intermetallic Hf₄PtPd (P4/mmm, #123) by HISS => lowest zone-center optical phonon frequency (negative if imaginary) 54.15 cm-1
BaSr2O3 (Immm) by MACE-MPA-0 (machine-learned potential) => bulk elastic modulus 78 GPa
intermetallic Pd₄Zn₃Al (I4/mmm, #139) by LDA => density of states within about 0.2 eV of the Fermi energy 0.325 states/eV per atom
lithium nickelate (LiNiO₂) (P2₁/c, #14) by LDA+U+SOC => largest on-site spin moment 0.959 μB, largest orbital moment magnitude on any atom 0.087 μB
BiSbAs₂ (R3m, #160), -1% uniaxial strain along [1-100] by r²SCAN+D3(BJ) => mean transverse normal strain 0.345 %
Ta2ZrMoP4 (P3m1) by PBEsol => density of states within about 0.2 eV of the Fermi energy 0.306 states/eV per atom, Hill shear modulus 121.2 GPa, Young's modulus E in the Hill approximation 301.6 GPa, C11 286.8 GPa, C12 110.6 GPa, C13 152.7 GPa
BeO (F-43m) by LDA => static dielectric constant ε0 6.8; vs experiment: BeO (P63mc): static permittivity 6.6 (at 10 GHz)
LaAgOSe (P4/nmm, #129), +1% uniaxial strain along [001] by r²SCAN+D3(BJ)-ATM (remark: without LO-TO splitting) => highest Γ-point phonon frequency 441 cm-1
Te (P3121), at 1 GPa by B1WC => atomic volume 31.5 Å³ per atom; vs experiment: Te (P3121) at ambient pressure: volume 34.00 Å³/atom (diffraction)
Ag₂TeCl₆ (R-3, #148) by HSE06+D3(BJ) => atomic volume 24.6 Å³ per atom
VGeP (I4mm, #107) by HSE06 => C33 252.1 GPa, C44 168.8 GPa, Poisson's ratio (Voigt–Reuss–Hill average) 0.142, longitudinal wave speed cL in a polycrystal 7.386 km s⁻¹, speed of sound (shear waves, polycrystal) 4.769 km s⁻¹, Debye temperature from elastic wave velocities 661.4 K
ordered Hf₀.₅Zr₁.₅Pd (P4mm, #99) by rev-vdW-DF2 => density of states within about 0.2 eV of the Fermi energy 0.696 states/eV per atom
MoV₂S₄Se₂ (P-3m1, #164) by rVV10 => bulk elastic modulus 44 GPa
Nb₆CN₂ (P-31m, #162) by HISS+SOC => theoretical Eg 0.00 eV
NaBaTeF (P4/nmm, #129) by QSGW => theoretical minimum vertical band gap 4.731 eV
Ti₄GaSiC₂ (P-6m2, #187) by PBEsol => resistivity ρ at 300 K 18.9 μΩ-cm
iron rhodium fluoride FeRhF₆ (R-3, #148) by r2SCAN => Hill shear modulus 37.12 GPa, Young's modulus E in the Hill approximation 85.58 GPa, C11 78.30 GPa, C12 -4.64 GPa, C13 38.27 GPa, C33 107.8 GPa
lithium sodium tantalum sulfide Li₂NaTaS₄ (P-42m, #111), +4.5% biaxial strain in the (001) plane, other dimensions held by GW (G0W0 from HSE06) => theoretical Eg 6.06 eV
Y₂Ag₂Se₃S (Cm, #8), at 2 GPa by PBEsol => lowest zone-center optical phonon frequency (negative if imaginary) 56.34 cm-1, mean electronic dielectric constant ε∞ 8.747, static refractive index n(0) averaged over directions 2.958
tantalum hafnium molybdenum phosphide TaHfMo₂P₄ (Pmm2, #25) by r2SCAN => density of states within about 0.2 eV of the Fermi energy 0.340 states/eV per atom
HfGe₃Zr₄N₂ (Fmmm, #69) by MS-B86bl => atomic volume 17.6 Å³ per atom
Rb2Cu2TeSe (Amm2) by TASK (remark: doubtful) => directional harmonic mean hole mass ⟨1/mh*⟩⁻¹ 0.632 mₑ
rubidium tantalum niobium oxide Rb₂TaNbO₆ (R3m, #160) by DD-r²SCANH => theoretical minimum vertical band gap 4.096 eV
intermetallic NiCu₃Al₂ (P-3m1, #164) by PET-OMat-S (machine-learned potential) => lowest zone-center optical phonon frequency (negative if imaginary) 68.92 cm-1